First-principles data

| crystal | space group | case | theory | remark | highest zone-center phonon frequency [cm-1] | observed |
|---|---|---|---|---|---|---|
| AlBiSe | P21/m | +2.4% uniaxial strain along [010], other dimensions held | r2SCAN+D3(BJ) | without LO-TO splitting | 386 | - |
| CaPdAg4 | F-43m | +1% biaxial strain in the (111) plane | r²SCAN | without LO-TO splitting | 251 | - |
| Pb3SnS4 | R-3m | - | PBEsol | without LO-TO splitting | 233 | - |
| Hf2V3Pt | R-3m | - | PET-OMAD-S (machine-learned potential) | without LO-TO splitting | 317 | - |
| Ba2SrO3 | Cmcm | at 3 GPa | PBEsol | without LO-TO splitting | 460 | - |
| TiTaNbIr | F-43m | - | r²SCAN | without LO-TO splitting | 259 | - |
| Mg3BiI3 | Pm | - | PET-OMat-S (machine-learned potential) | without LO-TO splitting | 274 | - |
| Rb3K3Hg3Te2Se | Imm2 | at 1 GPa | r²SCAN | without LO-TO splitting | 122 | - |
| VGaF6 | R-3 | +0.75% biaxial strain in the (0001) plane | SevenNet-l3i5 (machine-learned potential) | without LO-TO splitting | 640 | - |
| YScAsTe | R3m | - | HSE06 | without LO-TO splitting | 251 | - |
| SiC | Imm2 | - | PET-MAD-S 1.6 (machine-learned potential) | without LO-TO splitting | 880 | SiC (3-layer polytype, F-43m): highest zone-centre phonon 795 cm⁻¹ (Raman) |
| In3Ga3P4Sb2 | P3m1 | +4.5% shear strain between [11-20] and [1-100] | GAM | without LO-TO splitting | 343 | - |
| Nb4Rh4Bi3Sb | P-43m | - | r²SCAN | without LO-TO splitting | 221 | - |
| AlSiCN | P3m1 | +1.5% biaxial strain in the (11-20) plane | r²SCAN | without LO-TO splitting | 788 | - |
| BiAsSe3 | R3m | at 3 GPa | rVV10 | without LO-TO splitting | 208 | - |
| chalcopyrite CuGaSe2 | I-42d | - | r²SCAN | without LO-TO splitting | 245 | highest zone-centre phonon 257 cm⁻¹ (polarised infrared reflectivity) |
| Ca2Zn3Se5 | R3m | - | MACE-MPA-0 (machine-learned potential) | without LO-TO splitting | 255 | - |
| Be3Zn2SeTe4 | R3m | -2.25% uniaxial strain along [11-20] | r²SCAN | without LO-TO splitting | 521 | - |
| In3Al3NP5 | P3m1 | - | r²SCAN | without LO-TO splitting | 524 | - |
| TiTe2 | Fd-3m | - | r²SCAN | without LO-TO splitting | 251 | - |
| ZnGaAlS2O2 | C2 | -2% biaxial strain in the (001) plane | MACE-MPA-0 (machine-learned potential) | without LO-TO splitting | 695 | - |
| In2Al2PAs3 | R3m | +1.12% shear strain between [1-100] and [11-20] | HSE06 | without LO-TO splitting | 375 | - |
| Y4NO3 | Pm-3m | - | PBEsol | without LO-TO splitting | 424 | - |
| CaHN | Pnma | on the lattice of SrHN | r²SCAN | without LO-TO splitting | 3311 | - |